| Formula | Space group | System | Functional | Remark | Result | expt. |
|---|---|---|---|---|---|---|
| GaAl5N6 | P3m1 | neutral vacancy on the Al sublattice (VAl) (site 1 of 5), pure-element reservoirs, 48-atom supercell | PBEsol | - | formation energy 9.26 eV | - |
| ordered Hf0.75Zr0.25O2 | I-42m | neutral Hf antisite on the Zr site (HfZr), pure-element reservoirs, 48-atom supercell | LAK | doubtful: it includes the strain energy of another functional's geometry | formation energy -0.34 eV | - |
| Ga3PAsSb | P3m1 | (11-20) surface, 4.0 Å film | LDA | - | ionization potential 5.36 eV | - |
| Sb2Se2Te | R3m | Cl substitutional on Te (ClTe), 1-in-7 doping, with +2% equibiaxial strain parallel to (0001) | MACE-MPA-0+D3(BJ) (machine-learned potential) | - | substitution energy -0.79 eV | - |
| SrCdGeTe4 | - | (100) film, about 13 Å thick (on the ordered crystal's own axes), with Se for the outermost Te | PBEsol | - | ionization potential 5.42 eV | - |
| HfSiC2 | Cm | Nb substitutional on Hf (NbHf) (site 1 of 2), -1.5% biaxial strain in the (11-20) plane (indexed on the ordered cell), 1 in 8 | r2SCAN | - | substitution energy 0.72 eV | - |
| Ag5CuGe2 | Pmm2 | - | vdW-DF | - | density of states within about 0.4 eV of the Fermi level 0.297 states/eV per atom | - |
| WHfO4 | Pmmm | (100) facet, t_film = 7.6 Å | PBEsol | - | mean distance to the nearest neighbour 1.948 Å; distance between the film's outermost nuclei 6.381 Å; shortest distance between two atoms 1.889 Å | - |
| ordered Sc0.5In0.5N | Pmmn | - | PET-OMat-S (machine-learned potential) | - | bulk modulus 177 GPa | - |
| InAl3O6 | R3 | Si substituting for Al (site 1 of 3), 1 in 12 | RPBE | doubtful: it includes the strain energy of another functional's geometry | substitution energy 3.18 eV | - |
| ScInAlN3 | P3m1 | C substitutional on N (CN) (next to 3 Al and 3 Sc), substitution level 1/12 | LDA | - | lattice constant a 3.110 Å; lattice constant c 7.543 Å; mean distance from the doped site to its 6 nearest neighbours 2.167 Å; change in volume per atom 1.065 % | - |
| HfZrTiN3 | P3m1 | - | PBEsol | - | lattice constant a 3.138 Å; lattice constant c 7.632 Å | - |
| Sc2BiO4Cl | P4/mmm | neutral Cl vacancy, 32-atom cell | PBEsol | - | largest spin moment on one atom 0.170 μB | - |
| Cd2SeTe | P3m1 | As substituting for Se, 1 in 9 | LDA | - | substitution energy 1.62 eV | - |
| coesite (SiO2) | C2/c | - | revPBE+D3(BJ) | - | computed widest gap near the Fermi level 6.302 eV; computed gap between filled and empty levels 6.302 eV | SiO2 (amorphous): band gap 8.8 eV (photoconductivity threshold taken as the gap) |
| MgZnO2 | P4/mmm | (110) surface, 10.5 Å film | LDA | - | computed smallest direct gap 2.884 eV | MgZnO2 (alloy, P63mc): band gap 4.5 eV (film) |